Computed values

CN2Nb2W (space group P3m1), N-site S (S_{N}) (next to 6 Nb), 1 in 8 by PBEsol → substitution energy 1.99 eV
ordered Mg0.2Zn0.8S0.8Se0.2 (11-20) surface (space group R3m), 3.9 Å film by PET-MAD-S 1.6+D3(BJ) (machine-learned potential) → surface energy 0.54 J/m²
MoS4Ta (space group P-6m2) by PBE → density of states within about 0.4 eV of the Fermi level 0.325 states/eV per atom
CoNi3Si8 (space group Cmmm), Ni-site Ag (Ag_{Ni}) (site 1 of 2), 1 in 6 by optB88-vdW → substitution energy 3.30 eV
ordered Ta0.25Nb0.75Al3 (space group Pmmm) by PBE → density of states within about 0.4 eV of the Fermi level 0.162 states/eV per atom
ordered Cd0.25Hg0.5Zn0.25S0.5Se0.5 (space group Pmm2) by Stillinger-Weber (force field) → volume 25.1 Å³ per atom
Ru2GeSi, (100) film, about 10 Å thick, with Pd for the outermost Ge by HSEsol → calculated band gap 0.00 eV
AsClCsLa (space group R3m), Cl-site Se (Se_{Cl}), 1 in 7 by PBEsol → lattice constant a 4.429 Å, lattice constant c 24.56 Å, mean distance from the doped site to its 3 nearest neighbours 3.030 Å, change in volume per atom 0.205 %
ordered Si0.375Ge0.625 (space group Pmm2), neutral Ge vacancy (V_{Ge}) (site 3 of 4), under +0.75% of biaxial strain in the (100) plane ({110} on the underlying cubic axes), 32-atom cell by PBEsol → mean outward shift of the defect site's first shell of neighbours -0.353 Å, largest shift of a host atom 0.468 Å
rock salt tin(II) selenide (space group Fm-3m) by TPSS → volume 27.4 Å³ per atom [observed: volume = 27.27 Å³/atom (diffraction)]
CaO6PbSrTi (space group I-4) by LDA+U → volume 12.6 Å³ per atom
AlCTaTi (space group P-3m1) by r²SCAN → calculated band gap 0.00 eV
Bi2O10Se3 (space group C2/c) by PBE → lattice constant a 16.17 Å, lattice constant b 7.881 Å, lattice constant c 8.114 Å [observed: b = 7.438 Å (single crystal, 173 K, single-crystal X-ray diffraction, on the paper's own axes)]
CoNi2Si6 (space group Immm), Si-site Ge (Ge_{Si}) (next to 2 Co and 2 Ni), 16.7% Ge by PW91 → density of states within about 0.4 eV of the Fermi level 0.224 states/eV per atom
SSb2SeTe (space group R3m) by PBE+D3(BJ) (remark: without LO-TO splitting) → highest zone-center phonon frequency 229 cm⁻¹
Sb2SeTe2 (space group Cm) by PBE (remark: without LO-TO splitting) → highest zone-center phonon frequency 176 cm⁻¹ [observed: Sb2SeTe2 (rhombohedral tetradymite-type, R-3m): highest zone-centre phonon = 168 cm⁻¹ (300 K, polarised micro-Raman)]